Simulation summary

chalcopyrite CuAlTe2; HSE06+D3; computed lowest direct bandgap: 2.26 eV; computed band gap with SOC: 2.05 eV; volumetric mass density: 5.46 g/cm³; E_compound − E_competing phases: -46 meV atom⁻¹; vs lab value: band gap 2.06 eV (chalcopyrite, 300 K), density 5.5 g/cm³ (chalcopyrite)
CdV2O4 (Fd-3m, #227); r2SCAN; V/N: 11.7 A^3/atom; vs lab value: volume 11.74 Å³/atom (diffraction)
AgCu7Ga8O16(1 0 0) surface (P1, #1); r2SCAN; surface energy: 0.95 J/m2
Ta2OsB2 (P4/mnc, #128); r2SCAN; incompressibility: 322 GPa
Ti2Pd5Pt5 (C2/m, #12), neutral V_Pd defect, palladium chemical potential at its upper limit; r2SCAN; formation energy: 1.23 eV
InAlSe2 (I4/mcm), (110) surface; r2SCAN+rVV10; surface energy: 0.31 J/m2
Tm7Ta8MnC16 (P-1, #2); r2SCAN (remark: 4f moments left out; the magnetic order is undecided); net magnetization: 0.00 μB/atom
CdSiP2 (P-4m2, #115); r2SCAN+rVV10; enthalpy of formation: -0.17 eV atom⁻¹; vs lab value: CdSiP2 (I-42d): formation enthalpy -108.8 kJ/mol